Computed values

We ran PET-MAD-S 1.6 (machine-learned potential) on ScNbB₂(100) surface (space group Pmn2₁) (7.9 Å thick film) and found that its surface energy is 2.88 J/m². We ran DFT-PBE on the point defect W_{Hf} in HfZrN₂ (space group P4/mmm) (site fraction 1/8) and found that its density of states within about 0.4 eV of the Fermi level is 0.311 states/eV per atom. We ran DFT-HSE06 on a sheet of W2S3Se (space group Cm) (2 layers) (remark: doubtful) and found that its electron affinity is 3.30 eV. When the (001) surface of CaBi2 (space group Cmcm) (4.5 Å film) is calculated with DFT-PBEsol, the work function is 3.71 eV. When a thin (100)-oriented layer of WMoSi₄ (film thickness ca. 8 Å, Miller indices {001} in the underlying tetragonal lattice, As substitution at the outermost Si positions) is calculated with DFT-PBEsol, the mean distance to the nearest neighbour is 2.609 Å, the height between the outermost atoms is 6.768 Å and the distance from a replaced site to the nearest atom of the rest of the film is 2.671 Å. We ran PET-OMat-S (machine-learned potential) on the neutral point defect Zn_{Cd} in CdZnSeTe (space group Cm) (biaxially strained by +2.25% in the (112̄0) plane (ordered-cell indices), supercell of 32 atoms, chemical potentials of the pure elements) and found that its formation energy is 0.06 eV. In experiments on Bi2O2Se (I4/mmm), the volume is 18.49 Å³/atom (diffraction). When Bi₂O₂Se (bismuth oxyselenide) (space group Fmmm) is calculated with DFT-PBEsol, the volume is 18.2 Å³ per atom. When the point defect Ta_{Ti} in TiSe₂O₆ (space group P2₁/c) (site fraction 1/4) is calculated with DFT-PBE, the lattice constant a is 4.944 Å, the lattice constant b is 8.547 Å, the lattice constant c is 7.134 Å, the mean distance from the doped site to its 6 nearest neighbours is 1.988 Å and the change in volume per atom is 1.655 %.